Calculated properties

Formula  Symmetry  Theory  Volume per atom [Å3/atom]  experiment
rock-salt ZrC  Fm-3m  GGA-PBEsol  12.7  volume = 12.98 Å³/atom (298 K, diffraction)